BiSbSe3 [Cm] was studied in PBE+D3(BJ), where its a equals 14.61 Å, its b lattice parameter equals 4.002 Å, its unit-cell edge length c equals 9.174 Å, its density ρ equals 7.045 g/cm³, its average nearest-neighbor distance ⟨dNN⟩ equals 2.721 Å and its β (conventional cell) equals 93.84 degrees.

Within LDA, Si5C3Ge2 [Imm2] (at a pressure of 3 GPa) is found to have an a of 3.074 Å, a b lattice parameter of 3.570 Å, a unit-cell edge length c of 25.28 Å, a density ρ of 3.851 g/cm³, an average nearest-neighbor distance ⟨dNN⟩ of 1.995 Å and a minimum first-shell distance around C of 1.840 Å.

HfPtSe2Te2 [P2/m] was studied in r2SCAN+D3(BJ), where its a equals 6.444 Å, its b lattice parameter equals 3.842 Å, its unit-cell edge length c equals 6.839 Å, its density ρ equals 8.143 g/cm³, its average nearest-neighbor distance ⟨dNN⟩ equals 2.632 Å and its β (conventional cell) equals 108.7 degrees.

Experiment gives Nb2O2F3 (C2/c) b = 5.161 Å (X-ray diffraction, on the paper's own axes). Nb2O2F3 [C2/c] (+1% isotropic strain within the (001) plane) was studied in PBEsol, where its a equals 13.06 Å, its b lattice parameter equals 5.212 Å, its unit-cell edge length c equals 5.657 Å, its density ρ equals 5.048 g/cm³, its average nearest-neighbor distance ⟨dNN⟩ equals 2.013 Å and its minimum first-shell distance around F equals 2.070 Å.

Within PBEsol, NbVS4 [Cmmm] (at a pressure of 8 GPa) is found to have an a of 8.068 Å, a b lattice parameter of 8.128 Å, a unit-cell edge length c of 3.138 Å, a density ρ of 4.391 g/cm³, an average nearest-neighbor distance ⟨dNN⟩ of 2.285 Å and a minimum first-shell distance around Nb of 2.368 Å.

Within PBEsol, Ta3Ir2Co6Al [Cm] (at 12 GPa) is found to have an a of 8.040 Å, a b lattice parameter of 4.887 Å, a unit-cell edge length c of 8.091 Å, a density ρ of 14.56 g/cm³, an average nearest-neighbor distance ⟨dNN⟩ of 2.374 Å and a minimum first-shell distance around Ta of 2.453 Å.

In experiments on Fe3Pd (Pm-3m), a = 3.818 Å (diffraction). L12 Fe3Pd [Pm-3m] was studied in PBE, where its a equals 3.727 Å, its density ρ equals 8.784 g/cm³ and its average nearest-neighbor distance ⟨dNN⟩ equals 2.636 Å.

Within PBEsol, TiLaRbO4 [I4mm] is found to have an a of 3.680 Å, a unit-cell edge length c of 16.76 Å, a density ρ of 4.920 g/cm³, an average nearest-neighbor distance ⟨dNN⟩ of 2.175 Å, a minimum first-shell distance around Ti of 1.732 Å and a distance from titanium to the furthest atom in its first coordination sphere of 1.931 Å.

Within PBE, SnPbSc2O6 [R3] is found to have an a of 5.596 Å, a unit-cell edge length c of 14.90 Å, a density ρ of 6.310 g/cm³ and an average nearest-neighbor distance ⟨dNN⟩ of 2.118 Å.

When BeS (F-43m) is measured, a = 4.87 Å (ZnS type) and the density is 2.36 g/cm³ (cubic, 298 K). Within r2SCAN, zinc-blende BeS [F-43m] is found to have an a of 4.873 Å, a density ρ of 2.358 g/cm³, an average nearest-neighbor distance ⟨dNN⟩ of 2.110 Å, a minimum first-shell distance around Be of 2.110 Å and a distance from beryllium to the furthest atom in its first coordination sphere of 2.110 Å.

Within PBEsol, ordered CdS0.5Se0.5 [P4/mmm] (+2% isotropic strain within the (001) plane) is found to have an a of 3.984 Å, a unit-cell edge length c of 5.451 Å, a density ρ of 6.447 g/cm³, an average nearest-neighbor distance ⟨dNN⟩ of 2.726 Å, a minimum first-shell distance around Cd of 2.726 Å and a distance from cadmium to the furthest atom in its first coordination sphere of 2.817 Å.

ordered Ta1.5Nb0.5TiC3 [C2] (at a pressure of 5 GPa) was studied in PBE, where its a equals 5.400 Å, its b lattice parameter equals 9.351 Å, its unit-cell edge length c equals 5.401 Å, its density ρ equals 10.38 g/cm³, its average nearest-neighbor distance ⟨dNN⟩ equals 2.184 Å and its minimum first-shell distance around C equals 2.168 Å.